Computed values

Within MACE-MPA-0 (machine-learned potential), Sr2CdPBi (space group P21/m) is found to have a bulk modulus of 30 GPa. K3MoSe4 (space group I-43m) was studied in DFT-r2SCAN, where its energy of formation equals -1.05 eV per atom. Within r2SCAN+rVV10, AlBNSb (space group P3m1) (6 GPa) is found to have a lattice constant a of 3.184 Å, a lattice constant c of 19.00 Å, a density of 5.183 g/cm³, a mean distance to the nearest neighbour of 1.966 Å, a shortest distance from B to its first shell of neighbours of 1.463 Å and a longest distance from B to its first shell of neighbours of 2.152 Å. Within DFT (LDA), ZrPb (space group Cmcm) is found to have a density of states within about 0.2 eV of the Fermi level of 0.596 states/eV per atom and a mean Fermi velocity of 3.045 10⁵ m/s. Within r2SCAN+D3(BJ), β-vanadium(V) oxide ((001) biaxial strain, ε = +1%) is found to have a longest distance from V to its first shell of neighbours of 1.874 Å and a strain normal to the (001) plane of -1.126 %. Within MVS, Zn2GeAs3 (space group Cm) is found to have a density of states within about 0.2 eV of the Fermi level of 0.353 states/eV per atom. Within DFT-HSE06, zirconium disilicide (ZrSi2) (space group P6422) (at the lattice parameters of TaSi2) is found to have a theoretical band gap of 0.00 eV. As measured, unstrained ZrSi2 (phase not stated) has a band gap of 0 eV (metallic, no gap). Co4Al3Si (space group R3) was studied in DFT-HSE06, where its theoretical band gap equals 0.00 eV. Within DFT-PBEsol, CoNiAg (space group P3m1) is found to have a volume of 12.6 Å³ per atom. WAlO4 (space group Cmmm) (ε_[010] = +1.5%, uniaxial) was studied in DFT (LDA), where its density of states within about 0.2 eV of the Fermi level equals 0.223 states/eV per atom. Within N12, TiZr3SSe7 (space group P3m1) (remark: doubtful: it includes the strain energy of another functional's geometry) is found to have an energy of formation of -1.21 eV per atom. Within r2SCAN+D4, C4H10N2O2 (space group Pnma) (-0.8% biaxial strain in the (100) plane) is found to have a volume of 9.3 Å³ per atom. Experiment gives unstrained C4H10N2O2 (Pnma) a volume of 10.03 Å³/atom (293 K, diffraction). Within DFT-HSE06, ordered Ga0.2Al0.8Sb (space group I-4m2) is found to have an elastic Debye temperature of 293.6 K. Within PET-MAD-S 1.6+D3(BJ) (machine-learned potential), ZrSnS2Se2 (space group P3m1) ((0001) biaxial strain, ε = +2.4%) is found to have an energy relative to the unstrained cell of 12.91 meV/atom and a mean in-plane stress, positive in tension of 3.383 GPa. Within DFT (LDA), TaAs (space group Cmcm) (remark: doubtful: it includes the strain energy of another functional's geometry) is found to have an energy of formation of -0.53 eV per atom. Be2BO3H (space group R-3c) ((0001) biaxial strain, ε = -3%) was studied in r2SCAN+rVV10, where its volume equals 9.2 Å³ per atom. Within DFT-r2SCAN, BaSiCl6 (space group Fm-3m) is found to have a volume of 36.3 Å³ per atom. Within MACE-MPA-0 (machine-learned potential), Mg4Ge3Se5Te2 (space group R3m) ((0001) biaxial strain, ε = -3%) is found to have a volume of 22.6 Å³ per atom. Within DFT (LDA), Ti3CrGe4 (space group R-3m) is found to have a density of states within about 0.2 eV of the Fermi level of 0.553 states/eV per atom, a spin polarisation near the Fermi level of 1.66 % and a largest spin moment on one atom of 1.979 μB. Within rev-vdW-DF2, Zr2HfS2Se4 (space group P3m1) (-0.75% biaxial strain in the (0001) plane) is found to have a volume of 23.8 Å³ per atom. Within DFT-PBEsol, La4AlSiNO8 (space group P21/c) is found to have a mean distance from the La site to its first shell of neighbours of 2.471 Å. Mg2Sc6O (space group Fm-3m) ((110) biaxial strain, ε = -4.5%) was studied in PET-OMat-S (machine-learned potential), where its energy relative to the unstrained cell equals 35.24 meV/atom and its mean in-plane stress, positive in tension equals -6.070 GPa. Within MACE-MPA-0 (machine-learned potential), LaAg5Se4 (space group C2/m) (+0.8% biaxial strain in the (100) plane) is found to have an energy relative to the unstrained cell of 0.488 meV/atom and a mean in-plane stress, positive in tension of 0.393 GPa. Ag2GeS3 (space group Cmc21) (ε_[010] = -1.2%, uniaxial) was studied in LC-ωPBE, where its theoretical band gap equals 6.91 eV. Experimentally, unstrained Ag2GeS3 (Cmc21) has a band gap of 2.04 eV (powder, UV-vis diffuse reflectance). Ru8GaGe2 (space group Immm) was studied in DFT-HSE06, where its theoretical band gap equals 0.00 eV. TiSnPtTe6 (space group Cm) was studied in DFT-r2SCAN (remark: doubtful: it includes the strain energy of another functional's geometry), where its energy of formation equals -0.42 eV per atom. Within HSE12s+SOC, YRu2Zn3 (space group P6/mmm) is found to have a theoretical band gap of 0.00 eV. Rb2BaZn2S4 (space group P-1) (P-1 order with 50% unlike pairs) was studied in DFT-PBEsol, where its energy relative to the C2/m order equals 19.84 meV/atom. Cs2Sr2PAs (space group P4mm) (-2.25% biaxial strain in the (001) plane) was studied in DFT-HSE06, where its theoretical smallest direct gap equals 1.969 eV, its energy relative to the unstrained cell equals 5.025 meV/atom and its mean in-plane stress, positive in tension equals -0.832 GPa. AgPbSeF (space group P4/nmm) was studied in DFT-HSE06, where its theoretical band gap equals 2.02 eV. Within MS-B86bl, V5S4 (space group I4/m) is found to have a density of states within about 0.2 eV of the Fermi level of 0.601 states/eV per atom. Within LDA (VWN), FeGa2Al6 (space group P-62m) (parallel spin alignment) is found to have a density of states within about 0.4 eV of the Fermi level of 0.356 states/eV per atom, a spin polarisation near the Fermi level of -0.13 % and a largest spin moment on one atom of 0.331 μB.